DFT results

YFe3 (R-3m)
functional: revPBE
local spin moment on Y: 0.36 μ_B
local spin moment on Fe: 2.39 μ_B
lab value: ordered moment 1.77 μB (polycrystal, for Fe, 2 K, mean over Fe sites)